- MgCaF4 (No. 123), (100) plane strained biaxially by -1%: PET-OMat-S (machine-learned potential) volume 12.1 Å³/atom
- Si4C3Ge (No. 156), P = 1.5 GPa: GFN1-xTB (tight binding) volume 14.1 Å³/atom
- CoCaSi2O6 pyroxene: PBE+U volume 11.5 Å³/atom [experiment: volume = 11.09 Å³/atom (diffraction)]
- SnTiSr2O6 (No. 87), (001) plane strained biaxially by -1.2%: optB88-vdW volume 12.8 Å³/atom
- MoSSe (No. 187), uniaxially strained by -2.4% along [1-100]: DFT (LDA) volume 18.0 Å³/atom
- rocksalt MgO, uniaxially strained by -0.8% along [111]: DFT-r2SCAN volume 9.2 Å³/atom [experiment: unstrained MgO (Fm-3m): volume = 9.34 Å³/atom (diffraction)]
- MnP-type NiSi (Pnma): DFT-PBEsol volume 11.9 Å³/atom [experiment: volume = 12.10 Å³/atom (diffraction)]
- Ga4O3 (P21/m): PBE+D3(BJ) volume 13.3 Å³/atom
- ordered AlSb0.5As0.5 (No. 160), (0001) plane strained biaxially by -2.4%: DFT-PBEsol volume 25.1 Å³/atom
- Zn2MgCdTe4 (No. 25), uniaxially strained by +4.5% along [010]: DFT-PBE volume 32.9 Å³/atom
- rocksalt KCl (No. 225): PBEsol+D3(BJ) volume 28.4 Å³/atom [experiment: volume = 31.08 Å³/atom (298 K, diffraction)]
- Mg2Cd3Te5 (R3m), -1% uniaxial strain along [0001]: DFT-r2SCAN volume 34.5 Å³/atom
- Pb4Ta3Zr3 (No. 38): PET-OMat-S (machine-learned potential) volume 22.5 Å³/atom
- NbTaS5 (No. 6): DFT-PBEsol volume 24.0 Å³/atom
- ordered Cd0.625Hg0.375Te (No. 6), 33% unlike-species pairs, Pm ordering: DFT (LDA) volume 33.3 Å³/atom
- ordered TaS0.75Se1.25 (No. 6), (001) plane strained biaxially by +0.5%: PBE+D3(BJ) volume 20.8 Å³/atom